DFT results

Calculations on C$_{2}$InO$_{6}$Rb (space group R-3, no. 148) with r2SCAN+D3(BJ) yield a static permittivity of 6.9. Calculations on Ba4As2HBr (space group R-3m) with DFT-PBEsol (remark: doubtful) yield a static permittivity of 19.4. Calculations on wolframite-type NbO$_{4}$Sc (space group P2/c, no. 13) (+3% biaxial strain in the (001) plane) with DFT-PBEsol yield a static permittivity of 27.7. Calculations on Al$_{2}$AsSb (space group P-4m2, no. 115) with DFT-PBEsol (remark: doubtful) yield a static permittivity of 13.0. Calculations on rutile GeO$_{2}$ (space group P4$_{2}$/mnm, no. 136) (-2.25% biaxial strain in the (110) plane, other dimensions held) with DFT-PBEsol yield a static permittivity of 13.0. As measured, unstrained GeO2 (P42/mnm) has a static permittivity of 14.5 (single crystal, in the basal plane, infrared reflectance). Calculations on GePt$_{2}$SiTi$_{2}$ (space group R3m, no. 160) (-3% biaxial strain in the (0001) plane) with DFT-PBEsol (remark: doubtful) yield a static permittivity of 23.1. Calculations on Mg$_{2}$S$_{5}$Zn$_{3}$ (space group I-4m2, no. 119) with DFT-r2SCAN yield a static permittivity of 7.6. With DFT-r2SCAN, we obtain for AsB$_{2}$P (space group Cm, no. 8) a static permittivity of 9.0. With DFT-PBEsol, we obtain for BaF$_{6}$Sn (space group Fm-3m, no. 225) (+1.6% biaxial strain in the (001) plane, other dimensions held) a static permittivity of 5.1. With DFT-PBEsol, we obtain for F$_{2}$SeTeY$_{2}$ (space group C2/m, no. 12) (+0.5% biaxial strain in the (010) plane) (remark: doubtful) a static permittivity of 20.8. With DFT-PBEsol, we obtain for RbSrCaO6I (space group R3) a static permittivity of 9.3. Calculations on tetragonal AgCl$_{2}$Cs with DFT-r2SCAN yield a static permittivity of 7.7. With r2SCAN+D3(BJ)-ATM, we obtain for Ba$_{4}$BrClP$_{2}$ (space group P2/m, no. 10) a static permittivity of 13.7. With r2SCAN+D4, we obtain for Ga$_{2}$SSi (space group I-42d, no. 122) a static permittivity of 13.7. Calculations on ILi$_{2}$O$_{6}$Sc (space group R-3, no. 148) (at 8 GPa) with DFT-r2SCAN yield a static permittivity of 16.0. Calculations on AsGaIn$_{4}$P$_{4}$ (space group I-4m2, no. 119) with r2SCAN+D3(BJ)-ATM (remark: doubtful) yield a static permittivity of 12.9. Calculations on BN$_{2}$Na$_{2}$Rb (space group I4/mmm, no. 139) with DFT-PBEsol yield a static permittivity of 9.8. Calculations on LaNbO$_{4}$ (space group I4$_{1}$/a, no. 88) (+3% uniaxial strain along [001], other dimensions held) with DFT-r2SCAN yield a static permittivity of 16.7. In the lab, unstrained LaNbO4 (C2/c) shows a static permittivity of 19.3 (ceramic, at microwave frequency). Calculations on CaY2F8 (space group C2/m) with r2SCAN+D3(BJ) yield a static permittivity of 7.8. With r2SCAN+D4, we obtain for BaO$_{8}$P$_{2}$Si (space group C2/m, no. 12) (at 3 GPa) a static permittivity of 7.4. Calculations on Be2Zn5S4Se3 (space group R3m) with DFT-PBEsol yield a static permittivity of 9.0. Calculations on F$_{6}$SiSr (space group Fm-3m, no. 225) with DFT-PBEsol yield a static permittivity of 4.2. With DFT (LDA), we obtain for Ca3NF3 (space group Pm-3m) a static permittivity of 11.3. With DFT-r2SCAN, we obtain for Rb4K2OTe2 (space group I4/mmm) a static permittivity of 9.1. With DFT-r2SCAN, we obtain for AgAlGaKS$_{4}$ (space group I-4, no. 82) a static permittivity of 8.0. Calculations on AsCl$_{3}$FRb (space group P1, no. 1) with DFT-r2SCAN yield a static permittivity of 8.9. Calculations on O$_{6}$PbSiTe (space group P312, no. 149) with DFT-PBEsol yield a static permittivity of 17.1. Calculations on 15R-SiC (space group R3m) with DFT-r2SCAN yield a static permittivity of 9.9. In the lab, it shows a static permittivity of 9.66 (15R, in the basal plane, 300 K). Calculations on CdLiRbS$_{2}$ (space group I-4m2, no. 119) with DFT-r2SCAN yield a static permittivity of 10.2. With DFT-PBEsol, we obtain for N$_{3}$NaZr$_{2}$ (space group P-3m1, no. 164) a static permittivity of 35.3. With DFT-r2SCAN, we obtain for CdMgSTe (space group Pmm2, no. 25) (-0.75% biaxial strain in the (100) plane) a static permittivity of 8.5. With r2SCAN+D3(BJ)-ATM, we obtain for CdMg$_{3}$STe$_{3}$ (space group R3m, no. 160) a static permittivity of 7.9.